crystal & symmetry & system & theory & result & experiment \\
\hline
Ga4SnSb2Se & I-42m & - & optB86b-vdW & density 5.26 g/cm³; energy above competing phases 43 meV/atom & - \\
copper vanadium oxide CuV6O15 & Cm & - & r²SCAN+U & formation energy -2.2 eV per atom & - \\
iron cobalt silicide Fe3Co3Si2 & R3m & - & r2SCAN meta-GGA & largest atomic moment 2.96 μB; magnetisation 1.48 T; size of the spin polarisation at Fermi level 100 %; lead of parallel spins over the best other order 87 meV per magnetic atom & Fe1.5Co1.5Si (alloy, Fm-3m): saturation moment per atom 1.405 μB (1.8 K, SQUID magnetometry) \\
HfZn3Ga3 intermetallic & P4/mmm & (114) face & r2SCAN meta-GGA & work function 4.4 eV & - \\
molybdenum cobalt arsenide MoCoAs & Pnma & (112) face & r2SCAN meta-GGA & work function 4.6 eV & - \\
potassium copper vanadium sulfide K2CuVS4 & Fddd & - & r2SCAN meta-GGA & formation energy -1.2 eV per atom & - \\
gallium titanium nitride GaTi4N3 & P63/mmc & - & r2SCAN meta-GGA & shear modulus 158 GPa; Young's modulus 382 GPa & - \\
epsilon-TaN & P-62m & (10-11) face & r2SCAN meta-GGA & work function 4.0 eV & TaN (phase not stated): work function 4.3 eV (film, approximate, gate metal) \\
stibioclaudetite (SbAsO3) & P21/c & - & the RPA on formation and cohesion (on r²SCAN's orbitals) & cohesive energy by the RPA 3.99 eV per atom; formation energy by the RPA -1.40 eV per atom & - \\
NaCl-type SrO & - & - & r2SCAN meta-GGA & net magnetic moment 0.0 μB per atom & - \\
D019 Mn3Ga & - & - & r2SCAN meta-GGA & bulk modulus 85 GPa & - \\
barium molybdenum oxide Ba4Mo3O10 & I4/mmm & - & r²SCAN+DMFT at 600 K & magnetic ions' share of the states at the poorer edge of the gap by DMFT, taken as 0 if there is no gap or a wide band sets it 0.00 % & - \\